- ScAlSe3 (space group P3m1): HSEsol theoretical smallest direct gap 2.124 eV
- KAlTe₂ (potassium aluminum telluride) (space group I4/mcm), (101) facet, film thickness 10.7 Å: HSE06@PBE theoretical smallest direct gap 2.737 eV
- orthorhombic GeS (space group Pnma), sheet, 2 layers: HSE06@PBE theoretical smallest direct gap 2.118 eV [experiment: bulk GeS (Pnma): smallest direct gap 1.6 eV (single crystal, room-temperature absorption)]
- SiO2 (space group C2221), (110) surface, 13.1 Å film: HSE06@PBE theoretical smallest direct gap 3.990 eV [experiment: bulk SiO2 (P42/mnm): optical gap 8.75 eV (single crystal, 290 K, optical absorption threshold)]
- ZrHfO₄ (zirconium hafnium oxide) (space group I4̄m2): HSE06@PBE theoretical smallest direct gap 6.239 eV
- Zn₂SSe (space group P3m1), (112̄0) facet, film thickness 4.0 Å: DFT (PBE) theoretical smallest direct gap 2.765 eV
- Mg₃ZnO₄ (magnesium zinc oxide) (space group C2/m), (010) facet, film thickness 7.5 Å: HSE06 hybrid DFT theoretical smallest direct gap 2.815 eV
- Li₂CdZnP₂ (lithium cadmium zinc phosphide) (space group R3m), (112̄0) facet, film thickness 4.2 Å: WC theoretical smallest direct gap 1.599 eV